hexagonal silicon(IV) oxide [#179]
functional: HSE06
calculated minimum direct band gap: 7.504 eV
expt.: SiO2 (P42/mnm): optical gap 8.75 eV (single crystal, 290 K, optical absorption threshold)

orthorhombic InGa<sub>2</sub>Al<sub>2</sub>Sb<sub>5</sub> [#44], P = 6 GPa
functional: PBE+D3
calculated minimum direct band gap: 0.650 eV

InGaAl₂S₆ [R3]
functional: PBE+SOC
calculated minimum direct band gap: 1.442 eV

monoclinic indium(II) sulfide [#12]
functional: HSE06
calculated minimum direct band gap: 2.103 eV
expt.: InS (Pnnm): smallest direct gap 2.44 eV (single crystal, 300 K, optical measurements)